DFT results

Crystal	Space group	Case	experimental value	Functional	Result
Ag2SiS3	Cc, monoclinic	(110) facet	-	r2SCAN+rVV10	surface energy per unit area 0.46 J m-2
Ca2TiRuO6	P21/c, monoclinic	-	-	r2SCAN meta-GGA	decomposition energy ΔEd (compound minus competing phases) 0 meV per atom; D(EF) 0.15 per eV per atom
Sr5Ge2Bi	I4/mcm, tetragonal	-	-	r2SCAN meta-GGA	mass per unit volume 4.79 g/cc; decomposition energy ΔEd (compound minus competing phases) -10 meV per atom; E_coh 3.21 eV atom⁻¹; D(EF) 0.04 per eV per atom
VMoO5	P4/n	-	optical gap = 0.9 eV (direct allowed plot, lower of two edges, photoacoustic spectroscopy), band gap = 1.6 eV (photoacoustic spectroscopy)	r2SCAN+U+rVV10	calculated min. direct gap 1.81 eV; calculated Eg^SOC 1.81 eV